Simulation summary

| compound | space group | case | method | remark | result | measured |
|---|---|---|---|---|---|---|
| cubic rubidium tetrahydridoborate | F-43m, cubic | - | rev-vdW-DF2 | - | formation energy from the elements -0.4 eV per atom | RbBH4 (Fm-3m): formation enthalpy = -59 kcal/mol |
| rutile GeO2 | P42/mnm | - | MS2 | - | modulus of elasticity in shear (isotropic) 145 GPa; isotropic Young's modulus 361 GPa; Poisson coefficient ν in the isotropic approximation 0.249; elastic modulus C<sub>11</sub> 308 GPa; elastic modulus C<sub>12</sub> 164 GPa; elastic modulus C<sub>13</sub> 180 GPa | shear modulus = 150.8 GPa (rutile structure, 298 K, isotropic average), Young's modulus = 378 GPa (tetragonal, isotropic average), Poisson's ratio = 0.256 (rutile, 293 K, Hill average of single-crystal elastic constants, ultrasonic pulse), C11 = 337.2 GPa (rutile structure, 298 K), C12 = 188.2 GPa (single crystal, ultrasonics), C13 = 187.4 GPa (rutile structure, 298 K) |
| BiPS<sub>4</sub> (bismuth tetrathiophosphate) | Ibca, orthorhombic | - | PBE0 | - | formation energy from the elements -0.3 eV per atom | - |
| Pb<sub>7</sub>O<sub>4</sub>(BO<sub>3</sub>)Br<sub>3</sub> | C2/c, monoclinic | on the r2SCAN structure | G₀W₀@r2SCAN, plus r2SCAN's shift by spin-orbit coupling | - | computed smallest valence-to-conduction band separation at the same k-point 3.19 eV | - |
| neighborite (sodium magnesium trifluoride) | - | - | vdW-DF-cx | - | V/N 12 Å^3/atom | volume = 11.29 Å³/atom (300 K, diffraction) |
| LiGaO2 | Pna21 | - | BLYP | - | unit-cell parameter a 5.500 Å; lattice constant b 6.472 Å; lattice constant c 5.134 Å | a = 5.406, b = 6.38, c = 5.013 Å (beta, orthorhombic, Pna2_1 setting, X-ray powder diffraction, on the paper's own axes) |
| Ni2NbAl | Fm-3m | - | HSEsol | - | V/N 13 Å^3/atom | - |
| alpha-hexaboron monoxide | - | - | optB88-vdW | - | bulk modulus 227 GPa | bulk modulus = 180 GPa |
| portlandite hydrated lime | - | - | HSE06+D3 | without LO-TO splitting | ω<sub>max</sub>(Γ) 3873 cm-1 | highest zone-centre phonon = 3640 cm⁻¹ (portlandite, powder, FTIR transmittance in KBr pellet) |
| Na<sub>3</sub>AlF<sub>6</sub> (trisodium hexafluoroaluminate) | P2<sub>1</sub>/c, monoclinic | - | HSE06+D3 | - | computed bandgap energy 9.5 eV | - |
| Pb<sub>4</sub>FeSb<sub>6</sub>S<sub>14</sub> | P2<sub>1</sub>/c, monoclinic | - | HSE | - | elastic modulus C<sub>33</sub> 37.9 GPa; elastic modulus C<sub>44</sub> 16.9 GPa; elastic modulus C<sub>66</sub> 9.4 GPa | - |
| Na<sub>2</sub>IrO<sub>3</sub> (sodium iridate) | C2/m, monoclinic | - | r2SCAN0 | - | computed bandgap energy 2.1 eV | band gap = 0.42 eV (Mott gap, approximate) |
| Na2O | Fm-3m | - | r2SCANh | - | V/N 14 Å^3/atom | volume = 14.25 Å³/atom (diffraction) |
| orthorhombic calcium metastannate | - | - | revPBE | - | formation energy from the elements -2.1 eV per atom | - |
| hexagonal Mn3Ge | P63/mmc | - | revPBE+D3 | - | Mn spin magnetic moment m<sub>s</sub> 1.80 μB | ordered moment = 2.4 μB (D0_19, for Mn, 77 K, composition Mn3.4Ge) |
| K<sub>3</sub>SmGa<sub>3</sub>B<sub>12</sub>S<sub>12</sub>I | P6<sub>3</sub>22, hexagonal | - | B3LYP | - | V/N 22 Å^3/atom | volume = 21.05 Å³/atom (293 K, diffraction) |
| Tl<sub>2</sub>Te<sub>3</sub> (dithallium tritelluride) | Cc, monoclinic | on the r2SCAN+rVV10 structure | r2SCAN0 | - | computed bandgap energy 1.4 eV | Tl2Te3 (C2/c): band gap = 0.68 eV |
| perovskite NaOsO<sub>3</sub> | - | - | B3LYP | - | formation energy from the elements -1.4 eV per atom | - |
| Na2SrGeS4 | R3c | - | vdW-DF-cx | - | V/N 23 Å^3/atom | volume = 23.15 Å³/atom (296 K, diffraction) |
| L12 Fe<sub>3</sub>Pt | Pm-3m, cubic | - | revPBE+D3 | - | magnetization M 2.1 μB per atom | saturation moment per atom = 2.2 μB (Cu3Au (L1_2) type, ordered, extrapolated to 0 K, magnetization) |
| zinc-blende InP | F-43m | - | revPBE+D3 | - | modulus of elasticity in shear (isotropic) 30.5 GPa; isotropic Young's modulus 79.3 GPa; Poisson coefficient ν in the isotropic approximation 0.301; elastic modulus C<sub>11</sub> 91.7 GPa; elastic modulus C<sub>12</sub> 53.5 GPa; elastic modulus C<sub>13</sub> 53.5 GPa | shear modulus = 33 GPa, Young's modulus = 95 GPa (polycrystal), Poisson's ratio = 0.37 (zincblende, single crystal, 300 K, stress and strain within (111) plane, derived from measured elastic constants, ultrasound velocity), C11 = 101.1 GPa, C12 = 56.1 GPa (zincblende, 300 K) |
| rock-salt EuS | Fm-3m | - | B3LYP | - | maximum Gamma-point phonon wavenumber with the LO-TO correction 253 cm-1; longitudinal-optical (LO) phonon frequency at the Brillouin zone center 253 cm-1 | zone-centre LO phonon = 266.5 cm⁻¹ (cubic, IR measurement) |
| EuBiW<sub>2</sub>O<sub>9</sub> | Pnma, orthorhombic | - | HSE06+D3 | - | magnetization M 0.5 μB per atom | - |
| bcc Fe | Im-3m | - | r2SCANh | - | Fe spin magnetic moment m<sub>s</sub> 3.02 μB | ordered moment = 2.18 μB (for Fe, spin moment, 3d plus 4s, neutron diffraction) |